DFT results

| compound | symmetry | system | functional | result | experimental value |
|---|---|---|---|---|---|
| Th₂GeN₂Te₂ | R3̄m | - | r2SCAN+rVV10 | static dielectric constant 37 | - |
| Li₂NBr | C2/m | - | r2SCAN meta-GGA | volume 17 Å³/atom | - |
| AsSeI | P21/c | - | r2SCAN+rVV10 with independent particles and r2SCAN+rVV10's gap, at long wavelengths | long-wave birefringence by independent particles 0.629; long-wave refractive index by independent particles 3.22 | - |
| CaGa₃ | I4₁/amd | - | r2SCAN+rVV10 | volume 20 Å³/atom | - |
| MgBe2P2 | P-3m1 | - | r2SCAN+rVV10 | computed least direct gap 3.10 eV | - |
| MgAuCd | I4mm | - | DFT (PBEsol) | magnetic moment 0.0 μB/atom | - |
| Ag3CuI3Br | R3m | - | r2SCAN+rVV10 | magnetic moment 0.0 μB/atom | - |
| Ni₂RhH₃ | I4/mmm | - | r2SCAN meta-GGA | formation energy 0.0 eV/atom | - |
| LiGeBr₃ | Pnma | - | r2SCAN+rVV10 | volume 25 Å³/atom | - |
| CrVO4-type indium phosphate | Cmcm | - | r2SCAN meta-GGA | density 4.78 g/cm³; cohesive energy 5.11 eV/atom | density = 4.9 g/cm³ |
| tin disulfide | Pmmn | - | a calculation of effective masses (r2SCAN on HSE06+D3's structure, without spin-orbit coupling) | hole mass in the lightest direction 0.44 mₑ; holes' distance to the next band at their edge 0.00 eV; electrons' least distance to the next band, among the states near their edge 0.00 eV; holes' least distance to the next band, among the states near their edge 0.00 eV; distance from the electrons' edge to the other spin's 0.00 eV; distance from the holes' edge to the other spin's 0.00 eV | - |
| lithium borohydride | F4̄3m | - | r2SCAN meta-GGA | formation energy -0.3 eV/atom | LiBH4 (Pnma): formation enthalpy = -190 kJ/mol (at 298 K, by solution calorimetry) |
| ThRu3Si2 | P6/mmm | - | DFT (PBE) | density 9.87 g/cm³; energy above competing phases 46 meV/atom; cohesive energy 6.68 eV/atom; states at Fermi level 0.68 per eV per atom | - |
| Zr₂B₂C | R3̄m | wavelength: 633, thickness: 10 | DFT (PBE) | least plasma energy over polarisations 3.81 eV; reflectance at 633 nm 51 %; plasmonic quality −ε1/ε2 at 633 nm 0.00; lightness L* 75; redness a* 1; yellowness b* 3 | - |
| LiYS₂ | R3̄m | - | r2SCAN meta-GGA | electronic permittivity 5.30; lowest optical vibration at Γ 141 cm⁻¹; highest vibration at Γ, with the longitudinal shift 361 cm⁻¹; lowest polar vibration 141 cm⁻¹; static birefringence 0.53 | - |
| ThNi₄Zn | P6̄m2 | - | DFT (PBEsol) | density 10.50 g/cm³; states at Fermi level 0.54 per eV per atom | - |
| RbCu2S2 | I4/mmm | - | r2SCAN meta-GGA | volume 20 Å³/atom | - |
| Al(N3)Cl2 | P-1 | - | r2SCAN+rVV10 | energy above competing phases 294 meV/atom | - |
| Y₂PdSi₃ | P6/mmm | - | r2SCAN meta-GGA | highest vibration at Γ, without the longitudinal shift 475 cm⁻¹; lowest optical vibration 97 cm⁻¹; root-mean-square frequency of the vibrations 247 cm⁻¹ | - |
| cesium hexafluorotitanate | Fm3̄m | - | r2SCAN+rVV10 | magnetic moment 0.0 μB/atom | - |
| NaMg₄AlP₄ | C2/m | - | r2SCAN meta-GGA | density 2.26 g/cm³; cohesive energy 3.25 eV/atom | - |
| KMoO₂(AsO₄) | Fddd | - | r2SCAN meta-GGA | formation energy -1.9 eV/atom | - |
| orthorhombic TiNiSi | Pnma | - | r2SCAN meta-GGA | root-mean-square Fermi velocity 2.28 10⁵ m/s | - |
| BeP2O4F4 | I-42d | - | r2SCAN meta-GGA | magnetic moment 0.0 μB/atom | - |
| β-mercuric iodate | - | - | r2SCAN+rVV10 | density 6.46 g/cm³; energy above competing phases 41 meV/atom; cohesive energy 2.66 eV/atom | - |
| BP₅ | Amm2 | - | r2SCAN meta-GGA | magnetic moment 0.0 μB/atom | - |
| LiNiGa2 | Fm-3m | - | DFT (PBE) | magnetic moment 0.0 μB/atom | - |
| Rb₃MoN₃ | C2/m | - | r2SCAN meta-GGA | computed band gap 1.6 eV | - |
| Nb5Sb2Te2 | C2/m | - | r2SCAN+rVV10 | formation energy -0.4 eV/atom | - |
| Zr₂Ag₂Al | I4/mmm | - | r2SCAN meta-GGA | share of sunlight that a flat surface absorbs 39 %; plasmonic quality −ε1/ε2 at 300 nm 0.47; reflectance at 300 nm 54 %; transmittance of daylight through a film 10 nm thick 19 %; contrast of the reflectance between polarisations at 300 nm 2 points; ratio of the second-greatest to the greatest of the three principal plasma energies 1 | - |
| Ga2CrS4 | C2/m | - | r2SCAN+rVV10 | largest atomic moment 3.27 μB; magnetisation 0.00 T | - |
| MgCuIn | F-43m | - | r2SCAN meta-GGA | width of the clear window above the lowest plasmon 0.00 eV; width of the hyperbolic range of photon energy 0.00 eV; chroma C* 29; lightness L* 87; redness a* 14; yellowness b* 25 | - |